Calculated properties

Task: estimate the revTPSS result for Tl3AsSe3 (R3m).
Answer: formation energy from the elements -0.31 eV/atom

Q: What does HSEsol give for Heusler Rh2MnGe (Fm-3m)?
A: The formation energy from the elements is -0.81 eV/atom.

Task: estimate the PBEsol result for TlAgTe2 (I-4m2).
Answer: formation energy from the elements 0.00 eV/atom
As measured, it has a formation enthalpy of -71.51 kJ/mol (298 K, EMF).

Q: What does revPBE+D3 give for diaspore (AlO(OH)) (Pnma)?
A: The formation energy from the elements is -2.26 eV/atom.
In experiments on it, the formation enthalpy is -1000 kJ/mol, or -2.591 eV/atom (α, orthorhombic, 298.15 K).

Task: estimate the revTPSS result for NiSO4 (Cmcm).
Answer: formation energy from the elements -1.10 eV/atom
In the lab, NiSO4 (Cmcm) shows a formation enthalpy of -891 kJ/mol.

Task: estimate the r2SCAN0 result for Li2In2GeS6 (Cc).
Answer: formation energy from the elements -0.99 eV/atom

Task: estimate the OFR2 result for marcasite-type RuP2 (Pnnm).
Answer: formation energy from the elements -0.66 eV/atom

Task: estimate the BEEF-vdW, with its ensemble's spread result for NbCo3 (P6_3mc).
Answer: formation energy from the elements -0.07 eV/atom
Experiment gives NbCo3 (phase not stated) a formation enthalpy of -14.1 kcal/mol (298 K).

Q: What does r²SCAN give for Cs2MgGe3Se8 (P2_12_12_1)?
A: The formation energy from the elements is -0.85 eV/atom.

Task: estimate the SCAN result for BaTiSi3O9 (P-6c2).
Answer: formation energy from the elements -3.23 eV/atom

Q: What does BEEF-vdW give for BaSn2S5 (Pccn)?
A: The formation energy from the elements is -0.89 eV/atom.

Task: estimate the RPBE result for aluminum antimonide.
Answer: formation energy from the elements -0.20 eV/atom
In the lab, it shows a formation enthalpy of -50.2 kJ/mol (cubic, 298 K).

Q: What does revPBE+D3 give for C15 ZrMo2?
A: The formation energy from the elements is -0.10 eV/atom.
As measured, it has a formation enthalpy of -17.4 kJ/mol (powder, high-temperature direct synthesis calorimetry).

Q: What does RPBE give for tetragonal CsPb2Br5 (I4/mcm)?
A: The formation energy from the elements is -1.17 eV/atom.

Q: What does r2SCAN+rVV10, corrected for spin-orbit coupling give for coloradoite (mercury telluride)?
A: The formation energy from the elements is -0.18 eV/atom.
In experiments on it, the formation enthalpy is -32.2 kJ/mol (cubic, 298 K).

Q: What does r2SCANh give for wolframite-type manganese molybdate (P2/c)?
A: The formation energy from the elements is -2.17 eV/atom.
When MnMoO4 (monoclinic, C2/m) is measured, the formation enthalpy is -1191.6 kJ/mol (298 K).